Simulation summary

RbAuH2 (R-3m, #166) was studied in r²SCAN, where its volume equals 24.8 Å³/atom.

Within GGA-PBEsol, Ru3RhSn8 (P422, #89) (-1% (100) biaxial strain) is found to have a volume of 19.0 Å³/atom.

Ag3Al5 (P2/m) was studied in GGA-PBEsol, where its volume equals 16.3 Å³/atom.

ordered GaP0.2As0.4Sb0.4 (Imm2, #44) was studied in PET-OMat-S (machine-learned potential), where its volume equals 25.5 Å³/atom.

Within HSE, LiCaScF6 (P-6, #174) is found to have a volume of 10.8 Å³/atom.

Within HSE, ordered Rb0.5K0.5TlBr2 (P2/m, #10) is found to have a volume of 39.3 Å³/atom.

TaNi (P4/nmm, #129) was studied in PET-OMat-S (machine-learned potential), where its volume equals 14.5 Å³/atom.

cubic boron monoarsenide (F-43m, #216) (uniaxial strain ∥ [110]: -0.8%) was studied in GGA-PBEsol, where its volume equals 13.5 Å³/atom. When unstrained BAs (F-43m) is measured, the volume is 13.63 Å³/atom (diffraction).

BaLuPd2Ga2 (P-3m1) was studied in HSE, where its volume equals 23.2 Å³/atom.

Within BLYP, ScInS2 (R3m, #160) (-2.4% (0001) biaxial strain) is found to have a volume of 23.9 Å³/atom.

CaVNiSb2 (F222, #22) was studied in PET-OMat-S (machine-learned potential), where its volume equals 22.0 Å³/atom.

Within GGA-PBEsol, Nb2W2CN3 (Pmm2, #25) is found to have a volume of 10.5 Å³/atom.